delta-Al3Ni2
functional: r2SCAN meta-GGA
formation enthalpy: -0.65 eV/atom
experiment: formation enthalpy = -283 kJ/mol (δ, 298 K)

Pb2Cr3As2O2 (I-4m2), -3% biaxial strain in the (001) plane
functional: HSE06 hybrid DFT
remark: doubtful: it relaxed to a cell whose proportions differ from the given one's by over 8%
cell volume per atom: 17.3 A^3/atom

CaCuFeGe2 (I-4m2)
functional: PET-OMat-S (machine-learned potential)
remark: not the ground state
cell volume per atom: 17.5 A^3/atom

Ni-Pt-Au-Ag compound NiPtAu2Ag4 (Pm), +3% biaxial strain in the (001) plane
functional: DFT (PBEsol)
cell volume per atom: 16.2 A^3/atom

Sr-Au-Bi compound SrAuBi (P-6m2)
functional: PET-MAD-S 1.6 (machine-learned potential)
elastic stiffness constant C44: 18.03 GPa
polycrystalline Poisson's ratio ν (Hill average): 0.294
longitudinal sound velocity vl (polycrystalline): 2.908 km/s
S-wave velocity of the polycrystalline material: 1.571 km/s
θD^el: 167.4 K

OSbSe (I4/mmm), on the lattice of BiSeO
functional: r2SCAN meta-GGA
mean nearest-neighbour (NN) spacing: 2.340 angstrom
⟨d⟩ from the Sb site to its 4 NNs: 2.329 angstrom

Sb3Sc4Se (Cmmm), -0.5% biaxial strain in the (001) plane
functional: r2SCAN meta-GGA
unit-cell parameter a: 8.165 angstrom
lattice parameter b: 11.52 angstrom
c lattice constant: 4.105 angstrom
mass per unit volume: 5.367 g/cm³
mean nearest-neighbour (NN) spacing: 2.865 angstrom
distance from selenium to the closest atom in its first coordination shell: 2.835 angstrom

CS8Si3 (C2)
functional: HSE06 hybrid DFT
formation enthalpy: -0.32 eV/atom

Co-Pt-Pd-Ni compound Co3Pt2PdNi2 (Pmmm)
functional: DFT (PBEsol)
magnetization M: 1.01 μB per atom

Si6S5 (C2/m)
functional: PET-OMat-S (machine-learned potential)
minimum optical phonon frequency ω_min at the Γ point (imaginary modes negative): -150.8 cm-1

titanium germanide (Ti2Ge) (I4/mcm)
functional: PET-OMat-S (machine-learned potential)
bulk modulus B0: 129 GPa

Fe7Co3PdNi3 (P4mm), +5.4% shear strain between [001] and [100]
functional: r2SCAN meta-GGA
magnetization M: 1.97 μB per atom

Ba2TcS4 (I4/mmm)
functional: DFT (PBEsol)
density of states N(E) averaged over approximately EF ± 0.2 eV: 0.469 states/eV per atom

Rh-Co-Al compound RhCo3Al4 (P4/mmm), +1.5% uniaxial strain along [001]
functional: SOGGA
cell volume per atom: 11.8 A^3/atom

sodium uranium oxide (Na4UO5) (I4/m)
functional: SevenNet-0+D3(BJ) (machine-learned potential)
cell volume per atom: 13.0 A^3/atom

Ni2In-type FeGeMn (P63/mmc)
functional: r2SCAN meta-GGA
unit-cell parameter a: 4.186 angstrom
c lattice constant: 5.275 angstrom
mass per unit volume: 7.609 g/cm³
mean nearest-neighbour (NN) spacing: 2.490 angstrom
d_max from Mn to its first coordination shell: 2.753 angstrom
experiment: a = 4.104, c = 5.224 Å (Ni2In type)

As2Ga5P3 (C2)
functional: r2SCAN meta-GGA
remark: doubtful
electron effective mass m*: 0.19 m_0

MoCo4Pt (F-43m), +3% biaxial strain in the (001) plane, other dimensions held
functional: MACE-MPA-0 (machine-learned potential)
E(ε) − E(0): 29.03 meV per atom
⟨σ∥⟩ (tension positive): 11.75 GPa

Rh4Cu2In2BC (I4/mmm)
functional: vdW-DF-C09
density of states N(E) averaged over approximately EF ± 0.2 eV: 0.342 states/eV per atom

MgIrRuCoC (Pmmm)
functional: DFT-LDA
cell volume per atom: 12.0 A^3/atom

C2N4O4S3 (C2/c)
functional: r²SCAN+D3(BJ)
cell volume per atom: 14.9 A^3/atom
experiment: volume = 15.61 Å³/atom (293 K, diffraction)

scandium hafnium nitride (Sc3Hf2N4) (R-3m)
functional: HSE06 hybrid DFT
density of states N(E) averaged over approximately EF ± 0.2 eV: 0.244 states/eV per atom

Ba6Mo2N6O (R-3)
functional: r2SCAN meta-GGA
remark: without LO-TO splitting
top zone-centre optical mode: 842 cm-1

Cu3AsSe4 (Pmn21), on the lattice of Cu3AsS4
functional: r2SCAN meta-GGA
density of states N(E) averaged over approximately EF ± 0.4 eV: 0.324 states/eV per atom

SeTaTe3 (Ama2)
functional: SevenNet-l3i5 (machine-learned potential)
cell volume per atom: 29.5 A^3/atom

V-Pt compound VPt (P4/mmm)
functional: r2SCAN meta-GGA
elastic stiffness constant C13: 159.7 GPa
elastic stiffness constant C33: 451.0 GPa
elastic stiffness constant C44: 168.9 GPa
polycrystalline Poisson's ratio ν (Hill average): 0.261
longitudinal sound velocity vl (polycrystalline): 5.642 km/s
S-wave velocity of the polycrystalline material: 3.210 km/s

1T-TaTe2 (P-3m1)
functional: OFR2
remark: doubtful: it includes the strain energy of another functional's geometry
formation enthalpy: -0.36 eV/atom

Cu2STe (R3m), at 4.5 GPa
functional: r2SCAN meta-GGA
cell volume per atom: 19.5 A^3/atom

As2Ni8P (C2/m), +1.6% biaxial strain in the (001) plane
functional: r2SCAN meta-GGA
density of states N(E) averaged over approximately EF ± 0.4 eV: 0.534 states/eV per atom
E(ε) − E(0): 3.800 meV per atom
⟨σ∥⟩ (tension positive): 3.286 GPa

tantalum titanium niobium carbide (Ta2TiNb3C6) (P3m1)
functional: LAK
density of states N(E) averaged over approximately EF ± 0.4 eV: 0.393 states/eV per atom

CoCu4S7Si2 (C2)
functional: HSE06 hybrid DFT
remark: not the ground state
mass per unit volume: 3.917 g/cm³
mean nearest-neighbour (NN) spacing: 2.194 angstrom
unit-cell parameter a: 11.66 angstrom
lattice parameter b: 5.313 angstrom
c lattice constant: 8.213 angstrom
β angle of the conventional unit cell: 98.34 °

W-Co compound WCo2 (C2/m), on the lattice of TaCo2
functional: DFT (PBEsol)
magnetization M: 0.07 μB per atom